Calculated properties

| compound | space group | system | functional | remark | result | lab value |
|---|---|---|---|---|---|---|
| PbWO5 | Pc | on the lattice of SnWO5 | PBE | - | electron effective mass m* 0.49 mₑ | - |
| monoclinic CoPtPd2Si4 | Pm | ε_[010] = -2%, uniaxial | MACE-MPA-0 (machine-learned potential) | - | energy relative to the unstrained structure 1.519 meV/atom; longitudinal stress in uniaxial tension (+) or compression (−) -1.720 GPa | - |
| HfGe2SiO8 | P3 | -1.2% biaxial strain in the (0001) plane | PBE | - | cell parameter a 5.338 angstrom; c-axis length 9.492 angstrom; calculated density 3.402 g cm⁻³; avg. NN distance r_NN 1.715 angstrom; shortest Ge–neighbor distance in the first coordination shell 1.735 angstrom; maximum distance from Ge to its first-shell neighbors 1.769 angstrom | - |
| monoclinic SrCr2B2O7 | C2 | - | PBE+U | - | cell parameter a 8.638 angstrom; lattice parameter b 4.953 angstrom; c-axis length 9.387 angstrom; β (conventional cell) 116.3 deg | - |
| orthorhombic GaB5N4As2 | Amm2 | - | LDA | - | average volume per atom 12 Å^3/atom | - |
| tetragonal ordered In0.125Ga0.75Sc0.125N | P-42m | - | PBE | - | electron effective mass m* 0.18 mₑ | - |
| tetragonal NiPt | I41/amd | with the lattice vectors of NiCu | PBE | - | magnetic moment 0.3 Bohr magnetons per atom | unstrained Ni0.5Pt0.5 (alloy, Fm-3m): saturation moment per atom = 0.22 μB (average moment per atom) |
| tetragonal BaFe2S4 | I4/m | ε_[001] = -0.5%, uniaxial | AM05 | - | average volume per atom 20 Å^3/atom | - |
| rhombohedral GeSb2S4 | R-3m | -0.5% (0001) biaxial strain | r2SCAN+rVV10 | - | cell parameter a 3.434 angstrom; c-axis length 46.23 angstrom; calculated density 4.689 g cm⁻³; avg. NN distance r_NN 2.517 angstrom; shortest Ge–neighbor distance in the first coordination shell 2.415 angstrom; maximum distance from Ge to its first-shell neighbors 2.415 angstrom | - |
| Mg2CdSnO4 | Pm | - | rev-vdW-DF2 | - | electron effective mass m* 0.64 mₑ | - |
| hexagonal La2CoNi7Zn2 | P-6m2 | +2% (0001) biaxial strain | r2SCAN | - | density of states within about 0.4 eV of the Fermi energy 0.788 states/eV per atom; spin polarization near the Fermi level -42.29 %; maximum local spin moment 1.609 μB | - |
| trigonal ordered CuIn0.5Ga0.5O2 | P-3m1 | - | PBEsol | without LO-TO splitting | highest Γ-point phonon frequency 724 cm^-1 | - |
| trigonal In2GaP2Bi | P3m1 | -1% (0001) biaxial strain | PBEsol | - | average volume per atom 27 Å^3/atom | - |
| monoclinic ordered W0.5Mo0.5Se0.25S1.75 | Cm | - | GFN1-xTB (tight binding) | - | computed E_g 0.8 eV | - |
| Sn3Ge5 | Pm | -0.5% biaxial strain in the (001) plane | PET-OMAD-S (machine-learned potential) | - | energy relative to the unstrained structure 0.395 meV/atom; mean in-plane stress σ_∥ (positive = tensile) -0.478 GPa | - |
| zinc blende GaSb | F-43m | ε_[110] = +2%, uniaxial | B3LYP | - | computed E_g 0.6 eV | unstrained GaSb (zinc blende, F-43m): band gap = 0.81 eV (0 K, low-temperature photoluminescence) |
| CrSe2 | - | sheet, +4% uniaxial strain in its plane, at right angles to a shortest lattice vector | PBE | - | magnetic moment 0.7 Bohr magnetons per atom | - |
| trigonal SbBAs2 | P-3m1 | - | HSE06 | - | computed E_g 0.0 eV | - |
| hexagonal CdS | P63/mmc | ε_[11-20] = +2%, uniaxial | PBEsol | doubtful | orientationally averaged electronic relative permittivity ε_r,∞ 9.909; long-wavelength refractive index n_∞ averaged over polarisation directions 3.148 | unstrained CdS (P63mc): refractive index = 2.5 (visible spectrum); unstrained CdS (wurtzite, P63mc): electronic permittivity = 5.2 (298 K) |
| trigonal HfZr2O6 | P-3m1 | - | GLLB-SC | doubtful | electron effective mass m* 1.20 mₑ | - |
| rhombohedral ordered Cd0.5Hg0.5S0.5Se0.5 | R3m | ε_[0001] = -1.5%, uniaxial | PBEsol | - | mean transverse strain ε_trans 0.478 % | - |
| tetragonal HfOF2 | P4/mmm | at a pressure of 3 GPa | GW (G0W0 from LDA) | - | computed minimum direct energy gap 6.846 eV | - |
| orthorhombic BaPbTi2O6 | Amm2 | at a pressure of 6 GPa | PBEsol+U | doubtful | hole conductivity effective mass (directional harmonic mean) 0.843 mₑ | - |
| orthorhombic NiNbO4 | Immm | with the lattice vectors of FeNbO4 | PET-OMat-S (machine-learned potential) | - | highest phonon frequency at q = 0 for the cell used in the calculation 701.6 cm^-1 | - |
| orthorhombic CdSnO2 | Imma | - | PBE+D3(BJ) | - | formation enthalpy -1.1 eV/atom | - |
| open-framework Si (Si24) | Cmcm | -0.75% biaxial strain in the (001) plane | PET-OMat-S (machine-learned potential) | - | average volume per atom 22 Å^3/atom | unstrained Si (Fd-3m): volume = 20.02 Å³/atom (diffraction) |
| K2TaNbO6 | Pmm2 | - | r2SCAN | doubtful: it includes the strain energy of another functional's geometry | formation enthalpy -2.9 eV/atom | - |
| monoclinic Na3SbNi2O6 | C2/m | - | r2SCAN | - | magnetic moment 0.3 Bohr magnetons per atom | - |
| SrNb2C2 | P2/m | -2% biaxial strain in the (010) plane | LDA | - | density of states within about 0.2 eV of the Fermi energy 0.456 states/eV per atom | - |
| Be3Al | P-6m2 | - | r2SCAN | doubtful: it relaxed to a cell whose proportions differ from the given one's by over 8% | average volume per atom 11 Å^3/atom | - |
| Ca2CoTe3O9 | P-1 | - | PBE+U | - | maximum local spin moment 2.720 μB | - |
| TaSTe | - | two-dimensional (2D) nanosheet, +1% equibiaxial in-plane strain | SevenNet-0 (machine-learned potential) | - | energy relative to the unstrained structure 0.891 meV/atom; mean in-plane 2D stress (positive = tensile) 0.394 N/m | - |